Simulation summary

| Formula | Symmetry | Case | Theory | Remark | Result | expt. |
|---|---|---|---|---|---|---|
| ordered Ta0.625Nb0.375 | No. 123 | +1.5% biaxial strain in the (001) plane | r²SCAN | - | (001) out-of-plane strain -1.591 % | - |
| Hf3NbRh12 | No. 229 | at 6 GPa | r²SCAN | - | calculated VBM–CBM gap 0.00 eV | - |
| SnSi4Ge4C | No. 8 | +2.25% biaxial strain in the (100) plane | r²SCAN | - | longest center-to-vertex distance in the Ge coordination polyhedron 2.640 Å; (100) out-of-plane strain -0.860 % | - |
| ScTa2Ga4 | No. 139 | - | vdW-DF-cx | doubtful: it includes the strain energy of another functional's geometry | formation energy from the elements -0.37 eV per atom | - |
| NaHSe | No. 129 | - | rev-vdW-DF2 | without LO-TO splitting | top zone-centre optical mode 2266 cm^-1 | - |
| Sc4IrCu3 | No. 123 | - | vdW-DF2 | - | near-Fermi-level density of states (DOS, window half-width ≈ 0.2 eV) 0.873 states/eV per atom | - |
| SrPt2AlGe | No. 129 | - | HSE | - | calculated VBM–CBM gap 0.00 eV | - |
| ZnN | No. 216 | on the lattice of CoN | rSCAN | - | near-Fermi-level density of states (DOS, window half-width ≈ 0.2 eV) 0.598 states/eV per atom; average vF 5.539 10⁵ m/s | - |
| SBr3 | No. 8 | - | PBEsol+D3 | - | calculated min. direct gap 1.458 eV | - |
| ordered Ta0.5Nb0.5W | No. 47 | +3% biaxial strain in the (001) plane | DFT-LDA | - | calculated VBM–CBM gap 0.00 eV | - |
| Ru4Ir5 | I4/mmm | - | SevenNet-l3i5 (machine-learned potential) | - | lowest optical phonon frequency at Γ (imaginary shown as negative) 85.98 cm^-1 | - |
| NaBa2Sr2B3N6 | No. 69 | - | r²SCAN | - | electron effective mass 0.41 mₑ | - |
| Nb3Al2Mo4 | No. 164 | -1.5% uniaxial strain along [1-100] | HSE | - | calculated VBM–CBM gap 0.00 eV | - |
| Ti6CuGa2 | P-62m | - | MACE-MPA-0 (machine-learned potential) | - | G_VRH 40.47 GPa; E_Hill 108.3 GPa; c11 171.2 GPa; c12 93.31 GPa; c13 93.15 GPa; c33 119.8 GPa | - |
| PbSi6CGe6 | R3m | - | MACE-MPA-0 (machine-learned potential) | - | incompressibility 71 GPa | - |
| SiO2 | No. 182 | - | GGA-PBEsol | - | atomic volume 16.0 Å^3/atom | SiO2 (P3221): volume = 12.55 Å³/atom (diffraction) |
| TaNbNi2Si2 | No. 31 | at 4 GPa | HISS | - | atomic volume 12.9 Å^3/atom | - |
| GaPd6Te | No. 123 | - | r2SCAN-L | - | atomic volume 16.0 Å^3/atom | - |
| CaAuZn3 | No. 107 | - | r²SCAN | - | atomic volume 19.2 Å^3/atom | - |
| Cu2MnSiS3Se | No. 8 | - | r²SCAN | - | polycrystalline transverse sound velocity 2.621 km/s; ΘD (elastic) 327.7 K | - |
| tetragonal perovskite SrSnO3 | - | - | r2SCAN+D3(BJ) | - | threshold energy for strong absorption (10 per micrometer) 4.218 eV; 589 nm reflectivity 11.26 %; RI at 589 nm 2.010; extinction coefficient κ (λ = 589 nm) 0.000; RI at 193 nm 2.305; extinction coefficient κ (λ = 193 nm) 0.318 | - |
| ordered Rb0.8K0.2H | No. 166 | - | HSEsol | - | calculated VBM–CBM gap 3.82 eV | - |
| ZrTeFI | No. 160 | R3m order with 55% unlike pairs | r2SCAN+D3(BJ) | - | atomic volume 25.2 Å^3/atom | - |
| FePd4Ni4 | No. 139 | -1.5% biaxial strain in the (110) plane | EAM (force field) | - | atomic volume 12.8 Å^3/atom | - |